HgZn2Sn [#216], under 1 GPa pressure / PBE+D3(BJ) / DOS near E_F (about ±0.2 eV): 0.374 states/eV per atom / average Fermi velocity: 11.47 10⁵ m/s
Ta2Nb3C2N3 [Amm2], +1% biaxial strain in the (001) plane / DFT (PBE) / atomic volume: 11 A^3/atom
HfMo3O8 [Immm] / DFT (PBE) / calculated band gap: 0.0 eV
CdZnSSe [#25] / DFT (PBE) / unit-cell parameter a: 4.075 Å / cell length b: 4.123 Å / c: 5.886 Å / D_calc: 4.850 g/cm3 / nearest-neighbor distance averaged over all atoms: 2.463 Å / distance from selenium to the closest atom in its first coordination shell: 2.487 Å
SnGeC6 [#111] / DFT (PBE) / orientationally averaged effective hole mass (harmonic average): 0.420 m_0 / Voigt–Reuss–Hill shear modulus: 166.2 GPa / Hill-averaged Young's modulus: 398.1 GPa / elastic constant C11: 361.9 GPa / elastic constant C12: 131.2 GPa
CoCu [#187] / MEAM (force field) / Voigt–Reuss–Hill shear modulus: 64.95 GPa / Hill-averaged Young's modulus: 173.7 GPa / highest zone-center phonon frequency of the computed cell: 260.5 cm-1 / configurational energy (P63/mmc ordering taken as zero): -56.07 meV/atom
SnPbSSe [#160] / DFT (PBEsol) / D_calc: 6.986 g/cm3 / nearest-neighbor distance averaged over all atoms: 2.925 Å / unit-cell parameter a: 4.188 Å / c: 20.52 Å / average Pb-site bond length (6 nearest neighbors): 2.996 Å
BaHfS3 [P3m1] / DFT (PBEsol) / D_calc: 5.601 g/cm3 / nearest-neighbor distance averaged over all atoms: 2.646 Å / unit-cell parameter a: 4.441 Å / c: 7.152 Å / average Ba-site bond length (8 nearest neighbors): 3.208 Å
Sr2YRuO6 [#148] / HSE06@PBE / maximum local spin moment: 2.003 μ_B; vs experiment: Sr2YRuO6 (P21/c): ordered moment = 1.96 μB (powder, for Ru, neutron diffraction)
Hf3Zr2C4N [#8], -3% (100) biaxial strain, out-of-plane dimension fixed / LAK / DOS near E_F (about ±0.2 eV): 0.136 states/eV per atom
Ba2ZrSnO6 [P4/mmm], -1.5% biaxial strain in the (100) plane / DFT (PBEsol) / c: 8.154 Å / D_calc: 6.827 g/cm3 / nearest-neighbor distance averaged over all atoms: 2.220 Å / distance from oxygen to the closest atom in its first coordination shell: 2.020 Å / distance from O to its farthest first-shell neighbor: 2.106 Å / ε_zz (z normal to the (100) plane): 0.891 %
Al4HfZrC5 [#160] / MACE-MPA-0 (machine-learned potential) / Voigt–Reuss–Hill shear modulus: 111.8 GPa / Hill-averaged Young's modulus: 281.3 GPa / elastic constant C11: 365.5 GPa / elastic constant C12: 142.6 GPa / elastic constant C13: 98.24 GPa / elastic constant C33: 340.8 GPa
ZrTa2C3 [#164], uniaxial [0001] strain of +2.4% / r²SCAN+SOC / DOS near E_F (about ±0.2 eV): 0.284 states/eV per atom / strain energy E_s: 9.539 meV/atom / σ_uniaxial (tensile > 0): 10.99 GPa
BaSrTi2O6 [P4/mmm] / DFT (PBEsol) (remark: doubtful: the cells may differ in a second way, such as a distortion that only some of them made, so their differences needn't come from the stated change) / D_calc: 5.651 g/cm3 / nearest-neighbor distance averaged over all atoms: 2.131 Å
La3ScIn4 [#107] / DFT (PBE) / atomic volume: 29 A^3/atom
Ca2Nb2O7 [#227] / HSE06@PBE / calculated band gap: 3.7 eV; vs experiment: Ca2Nb2O7 (phase not stated): band gap = 4.3 eV (powder)
InAlZnO4 [#160] / r²SCAN+D3(BJ)-ATM / atomic volume: 11 A^3/atom
MoReS3Se [P3m1], +3% uniaxial strain along [1-100] / rev-vdW-DF2 / DOS near E_F (about ±0.2 eV): 0.500 states/eV per atom
HfSSe, free-standing 2D crystal, -0.8% uniaxial strain along the shortest lattice vector / DFT (PBE) / strain energy E_s: 0.624 meV/atom / uniaxial stress as force per unit width (positive for tension): -0.641 N/m
TlPbI3 [#221], under 6 GPa pressure / rVV10 / orientationally averaged effective hole mass (harmonic average): 0.039 m_0
MnTe [#194], +2% (0001) biaxial strain, out-of-plane dimension fixed / DFT (PBEsol) (remark: doubtful) / distance from Mn to its farthest first-shell neighbor: 3.095 Å
stannite Cu2ZnGeSe4 [#121], under 6 GPa pressure / DFT (PBEsol) / atomic volume: 20 A^3/atom; vs experiment: Cu2ZnGeSe4 (I-42m) at ambient pressure: volume = 21.73 Å³/atom (diffraction)
Sn2S3Se [#156] / DFT (LDA) / E_form: -0.4 eV/atom
FeNiS4 [#10], uniaxial [100] strain of -0.5% / DFT (LDA) / distance from S to its farthest first-shell neighbor: 2.293 Å / average transverse strain: 0.139 %